Simulation summary

VZnHgGa (Pmmm, orthorhombic) | HSE06 | volume: 15.7 Å³ per atom
GeGaSbSe (P3m1, trigonal) | optB86b-vdW (remark: doubtful: it relaxed to a cell whose proportions differ from the given one's by over 8%) | volume: 27.3 Å³ per atom
BaSrRu2O6 (I-42m) | MACE-MPA-0 (machine-learned potential) | volume: 13.0 Å³ per atom
Sr2MgZnBi4 (I-4m2, tetragonal) | SevenNet-0 (machine-learned potential) | volume: 31.7 Å³ per atom
NbPt7 (P-1, triclinic) | PBEsol | volume: 15.2 Å³ per atom
LiCu2AgZrSe4 (P-42m, tetragonal) | SevenNet-0 (machine-learned potential) | volume: 23.5 Å³ per atom
NbWS2Te2 (Cm, monoclinic) | rVV10 | volume: 23.4 Å³ per atom
Ta3Si5Ge (C2, monoclinic) | PBEsol | volume: 14.5 Å³ per atom
MnAu2Zn (Fm-3m, cubic) | r²SCAN | volume: 16.0 Å³ per atom
Ir4AlIn2Sn3 (P2/m, monoclinic) | HISS | volume: 18.3 Å³ per atom
SrNi2Ge (R-3m, rhombohedral) | PET-OMat-S (machine-learned potential) | volume: 19.4 Å³ per atom
ZrTi2Pd4Sb4 (I-42m, tetragonal) | HSE06 | volume: 21.4 Å³ per atom
RhPCl2 (P3m1) | vdW-DF2 | volume: 22.2 Å³ per atom
BaScAuSe3 (P21/m) | PBEsol | volume: 24.7 Å³ per atom
AlBPSb (P3m1, trigonal) | PET-OMAD-S (machine-learned potential) | volume: 19.2 Å³ per atom
rubidium hexafluoroscandate (Fm-3m, cubic) | HSE06 | volume: 20.3 Å³ per atom
plutonium tribromide (P63/m, hexagonal) | PET-OMat-S (machine-learned potential) | volume: 30.5 Å³ per atom
Mg4CdGeS4Te2 (Cm, monoclinic) | PBEsol | volume: 20.7 Å³ per atom
BaPdAg2Ga4 (R-3m) | PBEsol | volume: 20.1 Å³ per atom
CdHg6SeTe4S2 (Cm, monoclinic) | CAM-B3LYP | volume: 31.7 Å³ per atom
Co3NiSe8 (C2/m, monoclinic) | rVV10 | volume: 18.8 Å³ per atom
Hf2Zr2C3 (P-1) | MACE-MPA-0 (machine-learned potential) | volume: 14.6 Å³ per atom
CdHgZn3Se5 (Cm, monoclinic) | PBEsol | volume: 24.8 Å³ per atom
NbRhAs2 (Pnma, orthorhombic) | r2SCAN+SOC | volume: 16.3 Å³ per atom
cesium hexachlorocerate(IV) (P-3m1, trigonal) | OFR2 | volume: 31.2 Å³ per atom [expt.: volume = 32.48 Å³/atom (diffraction)]
Cu3AuAg6 (C2) | MACE-MPA-0 (machine-learned potential) | volume: 16.4 Å³ per atom
VPd2Ag (Cmmm, orthorhombic) | PBEsol | volume: 14.6 Å³ per atom
GaAlSeS (P-3m1, trigonal) | MACE-MPA-0+D3(BJ) (machine-learned potential) | volume: 23.0 Å³ per atom
Pd2AuSn4 (C2/m, monoclinic) | PBEsol | volume: 21.5 Å³ per atom
InGaSSe (Pmn21) | r²SCAN (remark: doubtful: it relaxed to a cell whose proportions differ from the given one's by over 8%) | volume: 25.0 Å³ per atom
BaSnO3 (R-3) | r²SCAN | volume: 16.2 Å³ per atom [expt.: BaSnO3 (Pm-3m): volume = 13.87 Å³/atom (diffraction)]
NaLiMn2Cl6 (R3, rhombohedral) | PBEsol | volume: 21.2 Å³ per atom